DFT results

Within HSE06, δ′-strontium metasilicate is found to have a lattice parameter a of 7.478 Å, a cell length b of 6.110 Å, a unit-cell parameter c of 13.47 Å and an angle between the a and c axes of the conventional cell of 116.7 °. As measured, it has a = 7.452, b = 6.066, c = 13.479 Å (X-ray diffraction, on the paper's own axes).
Within r2SCAN, Ag3Cu (space group R-3m) is found to have a N(E) within ~0.2 eV of E_F of 0.259 states/eV per atom and a mean Fermi speed of 13.38 10⁵ m/s.
Cl replacing S (Cl_S) (next to 3 Mo) in MoTaS4 (space group P-6m2) (1 out of 16) was studied in r2SCAN+rVV10, where its N(E) within ~0.4 eV of E_F equals 0.416 states/eV per atom.
Within rVV10, a neutral vacancy on the Te sublattice (V_Te) (next to 3 Zr) in ZrHf4S8Te2 (space group P3m1) (45-atom supercell, elemental reference states) is found to have a formation energy E_f of 2.01 eV.
The (100) face of AuYO (space group P4/nmm) (thickness t = 5.7 Å) was studied in HISS+SOC, where its calculated band-gap energy equals 0.71 eV.
The (11-20) face of cesium hexafluoroaurate (space group R-3m) (thickness t = 4.0 Å) was studied in r2SCAN+rVV10, where its surface energy σ equals 0.17 J m⁻².
Within r2SCAN, Pt replacing Ni (Pt_Ni) (11-fold site) in Ni5MnP (space group P4/mmm) (1 out of 20) is found to have a lattice parameter a of 3.589 Å, a unit-cell parameter c of 6.290 Å, an average distance from the impurity site to the 2 nearest atoms of 2.331 Å and a volume change per atom of 1.962 %.
A neutral vacancy on the Ni sublattice (V_Ni) (10-fold site) in Ni5GeAs (space group P4/mmm) (28-atom supercell, elemental reference states) was studied in PBEsol, where its formation energy E_f equals 0.83 eV.
The (11-20) face of Al5P2Sb3 (space group R3m) (thickness t = 6.2 Å) was studied in rMS-RPBEl (remark: doubtful: it includes the strain energy of another functional's geometry), where its surface energy σ equals 0.57 J m⁻².
Within HSE06, the (010) face of CaRbBrI2 (space group P21/m) (thickness t = 4.6 Å) is found to have a CBM depth below vacuum of 2.08 eV.
Substitutional Na (Na_Ta) in tantalum (space group Im-3m) (1 out of 32) was studied in PBEsol, where its substitutional energy equals 3.59 eV.
In2Ga3AsSb4 (space group Imm2) was studied in PET-OMAD-S (machine-learned potential), where its Debye temperature (elastic) equals 220.0 K.
Within r2SCAN, the (101) face of Al3Ni2Ru (space group P4/mmm) (thickness t = 8.4 Å) is found to have a surface energy σ of 2.60 J m⁻².
The (100) face of MoZrO4 (space group Cmmm) (thickness t = 13.4 Å) was studied in r2SCAN, where its surface energy σ equals 1.12 J m⁻².
Within r2SCAN+rVV10, Mn3Ru2CoAs3 (space group Amm2) (remark: doubtful: it includes the strain energy of another functional's geometry) is found to have an enthalpy of formation of -0.37 eV per atom.
Ir2ZrHfSb2 (space group P-42m) was studied in HSE12s+SOC, where its enthalpy of mixing ΔH_mix from the P-42m end members HfIrSb and ZrIrSb equals -7.670 meV per atom.
Within HSE06, the (10-10) face of InSc2N (space group P63/mmc) (thickness t = 5.6 Å) is found to have a calculated band-gap energy of 0.00 eV.
Within r2SCAN, a neutral As vacancy in Sc4SiAsS2 (space group P2/m) (32-atom cell) is found to have an avg. 1NN radial relaxation around the defect (+ outward, − inward) of 0.044 Å and a greatest distance moved by any host atom of 0.049 Å.
A neutral N interstitial defect (N_i) in CoCr8 (space group I4/mmm) (27 atoms/cell) was studied in PBEsol, where its N(E) within ~0.4 eV of E_F equals 1.025 states/eV per atom, its spin polarization around the Fermi energy equals 0.64 %, its net spin magnetic moment per cell equals 3.697 μB and its largest on-site spin moment equals 1.150 μB.
Within r2SCAN+SOC, Pd replacing Ru (Pd_Ru) in RuWTi2 (space group P4/mmm) (25% Pd substitution) is found to have a N(E) within ~0.4 eV of E_F of 0.757 states/eV per atom.
The (110) face of Zn2ZrMg (space group P4/mmm) (thickness t = 10.9 Å) was studied in PBEsol, where its N(E) within ~0.2 eV of E_F equals 0.684 states/eV per atom.
Within r2SCAN+SOC, a neutral Ag-on-Zn antisite (next to 12 Zn) in HfAgZn14 (space group Amm2) (32-atom cell, from the pure elements) is found to have a formation energy E_f of -0.10 eV.
Within PBEsol, the (10-10) face of Al3IrMg2 (space group P63/mmc) (thickness t = 4.5 Å) is found to have a work function Φ of 3.89 eV.
Within r2SCAN, a neutral vacancy on the Au sublattice (V_Au) (site 4 of 7) in Au14MnGe (space group Amm2) (32 atoms/cell) (remark: doubtful) is found to have a net spin magnetic moment per cell of 8.588 μB.